DFT results

When Zr12C6AsP2Se3 (P-62m, no. 189) is calculated with DFT (PBEsol), the V/N is 15.8 Å^3/atom. When Zr8Ga3Co (P422, no. 89) is calculated with MACE-MPA-0 (machine-learned potential), the V/N is 19.9 Å^3/atom. We ran DFT (PBEsol) on Co2NiCu (R3m, no. 160) and found that its V/N is 10.6 Å^3/atom. When ZrO2 (Pbcn) is calculated with SevenNet-l3i5 (machine-learned potential), the V/N is 12.9 Å^3/atom. When ZrO2 (P21/c) is measured, the volume is 11.88 Å³/atom (diffraction). When LaZn5Ga2 (Immm, no. 71) is calculated with r2SCAN+D3(BJ)-ATM, the V/N is 17.6 Å^3/atom. We ran SevenNet-l3i5 (machine-learned potential) on IrRh3P8 (P1, no. 1) and found that its V/N is 15.4 Å^3/atom. When Sn5SiN8 (Pm, no. 6) is calculated with MACE-MPA-0 (machine-learned potential), the V/N is 15.9 Å^3/atom. When Cd6TeS4Se (Cm) is calculated with PET-OMat-S (machine-learned potential), the V/N is 28.3 Å^3/atom. We ran SevenNet-l3i5 (machine-learned potential) on Cs2TeCl4Br2 (I4/mmm, no. 139) and found that its V/N is 37.2 Å^3/atom. When Ag4Cu5 (C2/m, no. 12) is calculated with DFT (PBEsol), the V/N is 13.8 Å^3/atom. We ran TM on La2PdRh (Pm) and found that its V/N is 24.0 Å^3/atom. We ran r2SCAN meta-GGA on MnFe3Ni2 (P4mm, no. 99) (remark: doubtful: it relaxed to a cell whose proportions differ from the given one's by over 8%) and found that its V/N is 12.0 Å^3/atom. When Mo5Al3 (I4/mcm, no. 140) is calculated with DFT (PBEsol), the V/N is 15.0 Å^3/atom. When Fe2Co3NiPd2 (P-1, no. 2) is calculated with MACE-MPA-0 (machine-learned potential), the V/N is 12.6 Å^3/atom. When PtSn2Nb2S10 (Cm, no. 8) is calculated with rVV10, the V/N is 22.5 Å^3/atom. When Cd4AlGa3As4S4 (R3m, no. 160) is calculated with r2SCAN meta-GGA, the V/N is 23.9 Å^3/atom. We ran r2SCAN meta-GGA on V4WSn (Cmmm) and found that its V/N is 15.0 Å^3/atom. When Ta3VCo2 (Fmm2, no. 42) is calculated with SOGGA11, the V/N is 15.4 Å^3/atom. When CrFePd2Pt4 (P4/mmm) is calculated with r2SCAN meta-GGA, the V/N is 14.7 Å^3/atom. When CsRbNa2Zn2S4 (C2) is calculated with HSE06 hybrid DFT, the V/N is 26.3 Å^3/atom. When NaTePO5 (P-1, no. 2) is calculated with DFT (PBEsol), the V/N is 13.4 Å^3/atom. We ran r2SCAN meta-GGA on AuCu3Sn4 (P-3m1) and found that its V/N is 19.6 Å^3/atom. We ran DFT (PBEsol) on MgZrNi2 (Amm2, no. 38) and found that its V/N is 15.5 Å^3/atom. We ran HSE06 hybrid DFT on AgAu3Ga4O8 (R-3m, no. 166) and found that its V/N is 12.1 Å^3/atom.